With r2SCAN, we obtain for Li12Sb3As [Pm-3m, no. 221] a cell volume per atom of 16.6 Å³/atom.

Calculations on Cu4SnAs10 [R3m, no. 160] with r2SCAN yield a cell volume per atom of 22.2 Å³/atom.

Calculations on MoS3 [Imma] (+2% biaxial strain in the (001) plane) with r²SCAN+SOC yield a cell volume per atom of 19.6 Å³/atom.

Calculations on LaGeAl [P-6m2, no. 187] with PBEsol yield a cell volume per atom of 22.8 Å³/atom. In the lab, LaGeAl (I41md) shows a volume of 23.23 Å³/atom (diffraction).

With HSEsol, we obtain for Sn4Ge [I4/m, no. 87] a cell volume per atom of 24.2 Å³/atom.

Calculations on Rb2Na2MgZn3As4 [Fmm2, no. 42] (at 1.5 gigapascals) with r²SCAN+D3(BJ) yield a cell volume per atom of 23.2 Å³/atom.

Calculations on CaHN [Ama2, no. 40] with r²SCAN+rVV10 yield a cell volume per atom of 10.9 Å³/atom.

With AM05, we obtain for NbMoSi2 [Imm2] a cell volume per atom of 15.6 Å³/atom.

Calculations on LaSc2Cu [P4mm, no. 99] with r²SCAN+SOC yield a cell volume per atom of 24.3 Å³/atom.

With GAM, we obtain for YGaAl2N4 [Pmm2, no. 25] a cell volume per atom of 12.7 Å³/atom.

Calculations on BaCN2 [R-3m, no. 166] with PBEsol yield a cell volume per atom of 19.9 Å³/atom.

Calculations on B4PAs2Sb [R3m, no. 160] with GFN1-xTB (tight binding) yield a cell volume per atom of 13.6 Å³/atom.